Calculated properties

Formula  Symmetry  Case  Theory  Remark  Result  experimental value
SnSi$_{3}$O$_{8}$  #65  -  PBEsol  -  volume per atom 8.9 Å3/atom  -
PbSrHfSnO6  Pmmm  at 12 GPa  MACE-MPA-0 (machine-learned potential)  -  volume per atom 13.2 Å3/atom  -
Sn$_{4}$TiS$_{9}$Se  #156  -  r2SCAN  -  CBM effective mass 0.83 m₀  -
TiVNbCo9  P4mm  -  MACE-MPA-0 (machine-learned potential)  -  min. optical phonon freq. at Γ (imag. as negative) 111.0 cm-1  -
Tl2Te5  I4/m  -  PET-OMat-S (machine-learned potential)  -  C$_{44}$ 9.23 GPa; Poisson's ratio (Hill) 0.249; aggregate compressional wave velocity V$_{P}$ 2.181 km s⁻¹; polycrystalline shear wave velocity 1.261 km s⁻¹; Debye temperature (elastic) 124.5 K  -
half-Heusler MgCuSb  F-43m  -1.5% biaxial strain in the (001) plane  AM05  without LO-TO splitting  top zone-centre optical mode 231 cm-1  -
NbLiSO  #44  -  PBE  -  volume per atom 15.8 Å3/atom  -
Fe4GeSi4  P21/m  -  PBE  -  maximum local spin moment 1.480 μB  -
Ca2TiSiO6  P4/mmm  -2.25% uniaxial strain along [001], other dimensions held  MACE-MPA-0 (machine-learned potential)  -  energy relative to the unstrained structure 5.553 meV per atom; uniaxial stress (tension positive) -7.849 GPa  -
Hf$_{2}$PbBaO$_{6}$  #123  applied [100]–[001] shear of +1.8%  r2SCAN  -  theoretical energy gap 3.93 eV  -
In$_{2}$GaAlP$_{2}$As$_{2}$  P1, no. 1  -  PET-OMat-S (machine-learned potential)  -  volume per atom 25.0 Å3/atom  -
B1 indium mononitride  -  -  PBEsol  -  cell length a 4.653 Å; crystal density 8.493 g/cc; mean nearest-neighbour distance 2.327 Å  InN (wurtzite, P63mc): density = 6810 kg/m³ (300 K)
boron orthophosphate (BPO$_{4}$)  #1  under biaxial strain of -2% in the (001) plane  PET-MAD-S 1.6 (machine-learned potential)  -  volume per atom 9.7 Å3/atom  unstrained BPO4 (P3121): volume = 9.48 Å³/atom (diffraction)
AlAuEr  #216  -  PBE  -  volume per atom 24.2 Å3/atom  -
strontium tin oxide (SrSnO$_{3}$)  #74  -  PW91  -  theoretical energy gap 1.94 eV  SrSnO3 (Pnma): band gap = 4.16 eV
rutile MoO2  P42/mnm  -  PBE  -  volume per atom 11.6 Å3/atom  volume = 11.02 Å³/atom (diffraction)
molybdenum (Mo)  #229  -  WC  -  DOS within ~0.2 eV of E$_{F}$ 0.626 states/eV per atom; average v$_{F}$ 7.926 10⁵ m/s  -
AlInZn$_{2}$O$_{5}$  #194  -  PBEsol  -  harmonic mean of the directional hole effective masses 1.253 m₀; modulus of rigidity (Hill average) 55.72 GPa; VRH-averaged elastic modulus E 150.6 GPa; C$_{11}$ 242.8 GPa; C$_{12}$ 134.6 GPa  -
ZnKP  #194  under biaxial strain of +2% in the (0001) plane  PBE  -  ε$_{⊥}$ (normal to the (0001) plane) -0.735 %  -
ZnSiSb$_{2}$  #122  -  PET-OMAD-S (machine-learned potential)  -  heat of formation 0.05 eV atom⁻¹  -
Janus SnSSe  #156  under biaxial strain of -1.5% in the (0001) plane  PET-MAD-S 1.6+D3(BJ) (machine-learned potential)  without LO-TO splitting  top zone-centre optical mode 334 cm-1  -
WIn$_{2}$O$_{6}$  #136  +2% biaxial strain parallel to (001), zero out-of-plane strain  PBE  -  energy relative to the unstrained structure 10.67 meV per atom; ⟨σ$_{∥}$⟩ (tension positive) 6.352 GPa  -
aluminium nitride (AlN)  #216  -  PBE  -  volume per atom 10.7 Å3/atom  AlN (P63mc): volume = 10.43 Å³/atom (diffraction)
Ti$_{2}$HfSr$_{3}$O$_{9}$  #164  under biaxial strain of +1.5% in the (0001) plane  PBEsol  -  volume per atom 12.7 Å3/atom  -